Computed values

| Crystal | Symmetry | Case | Method | Result | lab value |
|---|---|---|---|---|---|
| ordered In0.5Al0.5P | No. 156 | (11-20) biaxial strain, ε = -1% | PBEsol | lowest optical phonon frequency at Γ (imaginary shown as negative) 69.33 1/cm; average ε_∞ 9.319; n_∞ (orientational average) 3.053 | In0.5Al0.5P (alloy, F-43m): refractive index = 2.9251 (film, at 1735.21 nm, spectroscopic ellipsometry at 1.735 µm) |
| ZrIr4In | F-43m | - | PET-OMat-S (machine-learned potential) | lowest optical phonon frequency at Γ (imaginary shown as negative) -91.47 1/cm | - |
| ordered Ga0.5Al0.5P0.25Sb0.75 | No. 160 | - | MACE-MPA-0 (machine-learned potential) | lowest optical phonon frequency at Γ (imaginary shown as negative) 41.70 1/cm | - |
| CoNiSi2 | No. 123 | (100) biaxial strain, ε = -3.6% | PBEsol | lowest optical phonon frequency at Γ (imaginary shown as negative) 118.7 1/cm | - |
| trigonal Te | - | - | PBE+D3(BJ) | lowest optical phonon frequency at Γ (imaginary shown as negative) 81.62 1/cm | - |
| Ba2Cu3As2O2 | No. 139 | - | PET-OMat-S (machine-learned potential) | lowest optical phonon frequency at Γ (imaginary shown as negative) 70.74 1/cm | - |
| RbYOTe | Pmm2 | -2.25% biaxial strain in the (001) plane, other dimensions held | PBEsol | lowest optical phonon frequency at Γ (imaginary shown as negative) 40.82 1/cm | - |
| ordered W0.5Mo0.5SSe | - | isolated sheet, under an in-plane biaxial strain of +1.6% | PET-OMAD-S (machine-learned potential) | lowest optical phonon frequency at Γ (imaginary shown as negative) 61.56 1/cm | - |
| ordered CuIn0.75Ga0.25O2 | No. 12 | - | MACE-MPA-0+D3(BJ) (machine-learned potential) | lowest optical phonon frequency at Γ (imaginary shown as negative) 57.42 1/cm | - |
| tolbachite (CuCl2) | No. 12 | - | rev-vdW-DF2 | lowest optical phonon frequency at Γ (imaginary shown as negative) 91.45 1/cm | - |
| NaBi | P4/mmm | - | PBEsol | lowest optical phonon frequency at Γ (imaginary shown as negative) 101.3 1/cm | - |
| Ca2MnNiO6 | No. 123 | - | PET-OMat-S (machine-learned potential) | lowest optical phonon frequency at Γ (imaginary shown as negative) -47.63 1/cm | - |